| formula | space group | system | functional | cell volume per atom [Å3/atom] | observed |
|---|---|---|---|---|---|
| tricopper antimonide | Pm-3m | - | DFT-HSE06 | 14.7 | - |
| Kr | P63/mmc | at 8 GPa | r2SCAN+D3(BJ) | 28.5 | - |
| D019 MoCo3 | - | -2% [1-100] uniaxial strain | SevenNet-0 (machine-learned potential) | 11.5 | unstrained MoCo3 (P63/mmc): volume 11.69 Å³/atom (diffraction) |
| SrMgTi2N4 | P4mm | - | DFT-r2SCAN | 13.5 | - |